When the fcc aluminum (001) surface (6.0 Å thick film) is calculated with LDA, the work function φ is 4.54 eV. In the lab, the (001) surface of Al (Fm-3m) shows a work function of 4.41 eV (fcc, (001) face).

We ran HSE06 on a neutral Fe antisite on the Ta site (Fe_Ta) in FeTa4P [#124] (24-atom cell, chemical potentials of the pure elements) (remark: doubtful: it includes the strain energy of another functional's geometry) and found that its defect formation enthalpy ΔHf is 0.16 eV.

When the cubic BiAuCa (110) surface (4.8 Å thick film) is calculated with HSE06, the calculated bandgap is 0.27 eV.

When the RhNaK2F6 (110) surface [#225] (5.9 Å thick film) is calculated with HISS, the calculated bandgap is 5.65 eV.

We ran optPBE-vdW on a neutral H interstitial (H_i) in IrMgRbCl6 [#149] (cell size N_atoms = 27) and found that its cell spin magnetic moment is 1 Bohr magnetons and its maximum local spin moment is 0.541 Bohr magnetons.

When Sr2AsCl [#166] is calculated with PBEsol, the calculated Eg^dir is 1.298 eV.

We ran rev-vdW-DF2 on Pb replacing Si (Pb_Si) (8-fold site) in Nb5Si4 [#193] (1 in every 16 substituted) (remark: doubtful: it includes the strain energy of another functional's geometry) and found that its energy of substitution is 3.97 eV.

When Ag replacing Sr (Ag_Sr) in rock-salt strontium oxide [#225] (1 in every 16 substituted) is calculated with vdW-DF2 (remark: doubtful), the cell spin magnetic moment is 0.998 Bohr magnetons and the maximum local spin moment is 0.172 Bohr magnetons.

We ran r2SCAN+SOC on the SnRu2U2 (100) surface [#127] (7.5 Å thick film) and found that its work function φ is 3.26 eV.

When hexagonal hafnium diboride is calculated with mBEEF, the near-Fermi-level density of states (DOS, window half-width ≈ 0.4 eV) is 0.089 states/eV per atom.

We ran r2SCAN on the Sn2Ag4Se5 (10-11) surface [#166] (7.2 Å thick film) and found that its work function φ is 5.30 eV.

When the (100) surface of Na2BaSiSe4 [I-42m] (3.7 Å film) is calculated with HSE06, the CBM depth below vacuum is 3.33 eV.

When Lu at a substitutional site (Lu_Sn) in α-tin (x_Lu = 12.5%) is calculated with r2SCAN-L, the near-Fermi-level density of states (DOS, window half-width ≈ 0.4 eV) is 0.669 states/eV per atom.

We ran PBEsol on a neutral Hf-site vacancy (V_Hf) (site 2 of 2) in Hf4MgS8 [#12] (26-atom cell, chemical potentials of the pure elements) and found that its defect formation enthalpy ΔHf is 3.96 eV.

When Au replacing Bi (Au_Bi) (next to 3 S) in sulphotsumoite (Bi3Te2S) (1 in every 18 substituted) is calculated with rev-vdW-DF2, the calculated E_LUMO − E_HOMO is 0.000 eV.

When a neutral He interstitial (He_i) in copper selenate [#15] (36-atom cell, chemical potentials of the pure elements) is calculated with PBEsol, the defect formation enthalpy ΔHf is 0.21 eV.

We ran HISS on the (100) surface of RaBe2P2 [I4/mmm] (11.3 Å film) and found that its valence band maximum below the vacuum level is 4.35 eV.

When lanthanum diselenide [#28] is calculated with HSE06, the calculated largest Eg near the Fermi energy is 0.675 eV and the calculated E_LUMO − E_HOMO is 0.675 eV. Experimentally, LaSe2 (P21/c) has a band gap of 1.06 eV (film, optical transmission).

When Al6Ba5 [#187] is calculated with v2-sregTM, the near-Fermi-level density of states (DOS, window half-width ≈ 0.4 eV) is 0.682 states/eV per atom.

We ran PBEsol on ordered Ta0.8Nb0.2 [#87] and found that its near-Fermi-level density of states (DOS, window half-width ≈ 0.2 eV) is 1.355 states/eV per atom, its shear modulus (VRH average) is 63.89 GPa, its aggregate Young's modulus Y (VRH) is 173.5 GPa, its elastic stiffness coefficient c11 is 287.5 GPa, its elastic stiffness coefficient c12 is 159.4 GPa and its elastic stiffness coefficient c13 is 162.1 GPa.

We ran r2SCAN on Cl substituting for C in C [Fd-3m] (1 in 54) and found that its unit-cell parameter a is 3.611 Å, its ⟨dNN⟩ (dopant site, 4-fold coordination) is 1.893 Å and its relative variation of the volume per atom is 4.037 %.

We ran PBEsol on TiSnAg2Te4 [#42] and found that its cell volume per atom is 32.3 Å3/atom.

We ran r2SCAN+rVV10 on a neutral Cr antisite on the Mo site (Cr_Mo) in Cr2Mo [#194] (cell size N_atoms = 36) and found that its near-Fermi-level density of states (DOS, window half-width ≈ 0.4 eV) is 1.166 states/eV per atom, its spin polarization near EF is 1.99 %, its cell spin magnetic moment is 3.895 Bohr magnetons and its maximum local spin moment is 2.854 Bohr magnetons.

We ran PBEsol on Cl replacing N (Cl_N) (site 1 of 5) in MoW3TaN5 [#156] (1 in every 20 substituted) and found that its energy of substitution is 5.21 eV.